Simulation summary

* hexagonal CsVCl3 (P6_3/mmc): r2SCAN+U current spin polarization along the optimal direction 0.0 %, largest altermagnetic splitting between spin-up and spin-down bands 0.00 eV, mean altermagnetic spin-splitting energy ⟨ΔE⟩ 0.000 eV, energy of the lowest non-altermagnetic order relative to the lowest altermagnetic order -0.2 meV per magnetic atom
* orthorhombic PdSn4 (Ccce): DFT (r2SCAN) V/N 24.1 Å³ per atom; vs measured: volume 23.55 Å³/atom (diffraction)
* monoclinic KCr2F5 (P2_1/m): r2SCAN+U+rVV10 highest magnetic moment on any atom 3.05 Bohr magnetons, Js 0.00 T, lowest energy among non-FM spin configurations, referenced to FM -1 meV per magnetic atom
* rhombohedral CeSc4Al5 (R-3m): DFT (r2SCAN) formation energy per atom -0.42 eV atom⁻¹
* tetragonal Sr2CeF8 (I-42m): DFT (r2SCAN) magnetization M 0.00 Bohr magnetons per atom
* monoclinic AlCrO2 (P2/c): DFT-PBE highest magnetic moment on any atom 2.68 Bohr magnetons, Js 0.00 T, absolute value of the spin polarization at EF 0.0 %, lowest energy among non-FM spin configurations, referenced to FM -351 meV per magnetic atom
* hexagonal AlF3 (P-62c): DFT (r2SCAN) formation energy per atom -3.74 eV atom⁻¹; vs measured: AlF3 (R-3c): formation enthalpy -1504 kJ/mol (298 K)
* monoclinic Ca2MnO3 (C2/m), double counting: following, kelvin: 600: PBEsol+DMFT at 600 K proportion of states on the magnetic ions at the poorer edge of the DMFT band gap, defined as 0 if the gap is absent or set by a broad band 9 %, average long-lived magnetic moment of the Mn atoms from DMFT 4.9 Bohr magnetons